Simulation summary

| formula | symmetry | case | theory | remark | result | observed |
|---|---|---|---|---|---|---|
| Al10MoNb | R-3 | uniaxially strained by -2% along [0001] | PBEsol | - | volume 15.4 Å³/atom | - |
| MnCu6O8 | Fm-3m | - | PBE+U | - | volume 12.9 Å³/atom | - |
| InPt2YSb | P4/nmm | - | PBEsol | - | volume 22.0 Å³/atom | - |
| mercuric phosphide (Hg3P2) | Pn-3m | - | SevenNet-0 (machine-learned potential) | - | lowest zone-center optical phonon frequency (negative if imaginary) -154.5 cm⁻¹ | - |
| Al3BiLa2O9 | P-3m1 | - | PBE | doubtful | hole effective mass (harmonic mean over directions) 1.302 m0 | - |
| orthorhombic zinc silicon nitride | - | - | rSCAN | - | electron band mass 0.32 m0 | - |
| CaF2-type nickel disilicide | - | - | GFN1-xTB (tight binding) | without LO-TO splitting | top zone-centre optical mode 188 cm⁻¹ | - |
| SnTiPb2O6 | Amm2 | - | r²SCAN | - | hole effective mass (harmonic mean over directions) 0.600 m0 | - |
| octalithium stannate (Li8SnO6) | P63cm | - | rigid-ion Morse (force field) | - | bulk modulus B_0 102 GPa | - |
| Pd6LiNa | C2/m | - | PET-OMat-S (machine-learned potential) | - | lowest zone-center optical phonon frequency (negative if imaginary) 71.10 cm⁻¹ | - |
| HgCd2Mg2Te5 | P3m1 | - | PBE | - | electron band mass 0.06 m0 | - |
| Al3GaSc4N8 | Pm | uniaxially strained by +2% along [100] | PET-OMAD-S (machine-learned potential) | - | volume 10.1 Å³/atom | - |
| lanthanum monoarsenide (LaAs) | F-43m | - | MACE-MPA-0 (machine-learned potential) | - | bulk modulus B_0 44 GPa | LaAs (Fm-3m): bulk modulus = 92 GPa |
| LiNbS2 | P3m1 | - | SevenNet-0 (machine-learned potential) | - | VRH shear modulus G 23.70 GPa; Young's modulus (Voigt–Reuss–Hill average) 63.83 GPa; highest phonon frequency at q = 0 for the cell used in the calculation 379.3 cm⁻¹; total energy with respect to the P63/mmc-ordered phase 176.4 meV atom⁻¹; ν_H 0.347; polycrystalline longitudinal elastic wave velocity v_l 4.909 km s⁻¹ | - |
| Al3GaO6 | R3 | - | PBE0@PBE | - | calculated smallest direct gap 7.424 eV | Al3GaO6 (alloy, R-3c): band gap = 7.88 eV (film, XPS energy-loss onset) |
| In2GaAsSb2 | P3m1 | - | PET-OMat-S (machine-learned potential) | - | C44 19.28 GPa; ν_H 0.281; Vickers hardness H_V from an empirical formula 3.172 GPa; polycrystalline longitudinal elastic wave velocity v_l 3.594 km s⁻¹; transverse acoustic velocity v_T in polycrystalline form 1.985 km s⁻¹; Debye characteristic temperature from elastic data 207.3 K | - |
| MnCu2Ti2F14 | Cm | - | PBE+U | - | maximum atom-resolved spin moment 4.670 μB | - |
| Bi2Sb2Se3Te3 | Cm | - | PET-OMat-S+D3(BJ) (machine-learned potential) | - | volume 30.2 Å³/atom | - |
| AsSbSe2Te | - | sheet | PET-OMat-S+D3(BJ) (machine-learned potential) | without LO-TO splitting | top zone-centre optical mode 212 cm⁻¹ | - |
| CuLiCl2 | P4/mmm | - | PBEsol | - | electron band mass 0.33 m0 | - |
| manganese silicide (MnSi) | F-43m | - | MACE-MPA-0 (machine-learned potential) | - | energy relative to the P213 phase 1178 meV atom⁻¹ | - |
| PbBeN2 | P-6m2 | - | LDA | doubtful: it includes the strain energy of another functional's geometry | formation energy from the elements 1.05 eV per atom | - |
| Au4LaCsO8 | I-4 | - | PBEsol | - | electron band mass 1.44 m0 | - |
| CaCuOS | Pmmm | - | LDA | - | lowest zone-center optical phonon frequency (negative if imaginary) -162.8 cm⁻¹ | - |
| B4 magnesium monosulfide | - | - | PBEsol | - | volume 22.5 Å³/atom | MgS (Fm-3m): volume = 17.61 Å³/atom (diffraction) |
| SnSiO4 | P2 | ε_biax = +2.4% in the (010) plane, all other strains zero | r²SCAN | - | hole effective mass (harmonic mean over directions) 4.237 m0 | - |
| FeCdBaH6 | F-43m | - | optB88-vdW | - | volume 11.0 Å³/atom | - |
| LiCsClBr | R3m | at a pressure of 1.5 GPa | PBE | - | electron band mass 0.43 m0 | - |
| TiCr2Ge6 | C222 | - | LDA | - | electronic DOS in a window of about ±0.2 eV centered on the Fermi energy 0.693 states/eV per atom; spin polarisation near the Fermi level 7.93 %; maximum atom-resolved spin moment 0.440 μB | - |
| Al2W3TiC2 | P-3m1 | P-3m1 atomic arrangement with 0% mixed pairs | AM05 | doubtful: it includes the strain energy of another functional's geometry | formation energy from the elements -0.21 eV per atom | - |
| InBAsSb | R3m | - | MACE-MPA-0 (machine-learned potential) | - | bulk modulus B_0 56 GPa | - |
| Ni2MgO3 | P-3m1 | -1% (0001) biaxial strain | PBEsol | without LO-TO splitting | top zone-centre optical mode 541 cm⁻¹ | - |